Calculated properties

| formula | symmetry | system | theory | result | measured |
|---|---|---|---|---|---|
| CuAu-I Ga₀.₅Al₀.₅As | - | - | GW (G₀W₀@r2SCAN) | theoretical VBM–CBM gap 2.12 eV | - |
| CsPbF₃ (cesium lead fluoride) | Pna2₁ | - | r²SCAN | net spin moment 0.00 μB per atom | - |
| Cs₂Ba₂SnSe | R3̄m | - | r²SCAN | formation energy from the elements -0.98 eV/atom | - |
| UB₆ | Pm3̄m | - | r²SCAN | net spin moment 0.00 μB per atom | - |
| GaO (gallium monoxide) | Pnnm | - | r2SCAN+rVV10 | theoretical VBM–CBM gap 2.14 eV | - |
| CdIn₂S₄ (cadmium indium sulfide) | Fd3̄m | - | r²SCAN | average volume per atom 23.2 Å³/atom | volume 22.48 Å³/atom (diffraction) |
| MgGe₂Se₂ | P3̄m1 | - | HSE | theoretical minimum direct energy gap 0.60 eV | - |
| CaC2-type barium peroxide | - | - | r²SCAN | ε_∞ (r2SCAN) 3.36 | - |
| Li₃VS₄ | I4̄2m | - | HSE | theoretical VBM–CBM gap 2.62 eV | - |
| GaMo3Te3 | P63/m | - | r²SCAN | average volume per atom 24.9 Å³/atom | - |
| Si₂B₃P₃ | R3m | - | r²SCAN | formation energy from the elements -0.20 eV/atom | - |
| Ba3NbSb3O | Pnma | - | r2SCAN+rVV10 with independent particles and HSE06's gap, at long wavelengths | zero-frequency birefringence at the independent-particle level 0.411; static refractive index in the independent-particle approximation 3.05 | - |
| Ba₃AsN | P6₃/m | - | PBEsol, harmonic | lowest Γ-point optical phonon frequency (PBEsol, negative if imaginary) 34 cm^-1; highest Γ-point phonon frequency without LO-TO splitting (PBEsol) 457 cm^-1; PBEsol frequency of the softest cell-doubling mode (negative values denote imaginary modes) -15 cm^-1; largest imaginary phonon frequency from PBEsol (shown as negative, 0 if none) -15 cm^-1; ω_max (PBEsol phonons) 457 cm^-1 | - |
| KAgBi2S4 | R-3m | - | r²SCAN | net spin moment 0.00 μB per atom | - |
| BaRe₂O₈ (barium perrhenate) | P3̄m1 | - | r²SCAN | optical dielectric constant 2.71; lowest optical phonon frequency ω_opt(Γ) 30 cm^-1; highest phonon frequency at Γ with the non-analytical term correction 1020 cm^-1 | - |
| ThNi₃Zn₂ | Cmmm | - | r²SCAN | net spin moment 0.00 μB per atom | - |
| Th₂O₂Te | I4/mmm | - | r²SCAN | average volume per atom 20.8 Å³/atom | - |
| Rb₂W₂O₇ (rubidium ditungstate) | P2₁/c | - | r²SCAN | ε_s 14.0 | - |
| CoNiBe2 | Pmc21 | - | r²SCAN | average volume per atom 9.0 Å³/atom | - |
| CsGaGe₅AsTe | Amm2 | - | r²SCAN | average volume per atom 27.5 Å³/atom | - |
| Sc₂IrIn | Fm3̄m | - | GGA-PBE | crystallographic density D_x 8.51 g/cm^3; energy relative to competing phases 100 meV atom⁻¹; atomisation energy per atom 5.11 eV/atom; electronic DOS g(E_F) 0.54 per eV per atom | - |
| K₂Li₂Be₃F₁₀ | P2₁2₁2 | - | r2SCAN+rVV10 | average volume per atom 14.9 Å³/atom | - |
| Cd2WS4Br2 | Cm | - | r2SCAN+rVV10 with independent particles and HSE06's gap, at 589 nm | double refraction at 589 nm (if that is longer than the direct-gap wavelength) 0.081; real part of the refractive index at 589 nm (provided the direct gap exceeds the photon energy) 3.00 | - |
| Cu₄HgTe₄ | Immm | - | r2SCAN+rVV10 | spectral bandwidth of optical hyperbolicity 0.91 eV; CIELAB chroma C*_ab 17; L* 59; red–green coordinate a* 12; yellowness (b*) -12; lowest of the three principal plasma energies 0.59 eV | - |
| CaGaAl | Pnma | - | r²SCAN | spectral bandwidth of optical hyperbolicity 0.00 eV; CIELAB chroma C*_ab 4; L* 81; red–green coordinate a* -2; yellowness (b*) -4; lowest of the three principal plasma energies 2.10 eV | - |
| ThMn2AlSi2 | Cmmm | - | r²SCAN | theoretical VBM–CBM gap 0.00 eV | - |
| La₄GeI₅ | C2/m | - | r2SCAN+rVV10 | crystallographic density D_x 5.48 g/cm^3; energy relative to competing phases 10 meV atom⁻¹; atomisation energy per atom 4.37 eV/atom; electronic DOS g(E_F) 0.50 per eV per atom | - |
| NaSb₃O₄I₂ | P1 | - | r²SCAN | ε_∞ (r2SCAN) 4.98 | - |
| KBrO₃ (potassium bromate) | R3m | - | r²SCAN | ε_∞ (r2SCAN) 2.80 | - |
| Ca4OI6 | P63mc | - | r²SCAN | theoretical minimum direct energy gap 3.93 eV | - |
| Li₂HgSnTe₄ | I4̄ | - | HSE | theoretical VBM–CBM gap 1.73 eV | - |
| Sr₂BeN₂ | I4/mmm | temperature: 300, doping: 20 | scattering in proportion to the density of states in r2SCAN with spin-orbit coupling | Seebeck coefficient α with DOS-proportional scattering at an n-type carrier density of 10²⁰ cm⁻³ and 300 K -22 uV/K; Seebeck coefficient at room temperature and a hole concentration of 10²⁰ cm⁻³ (scattering rate proportional to the DOS) 118 uV/K | - |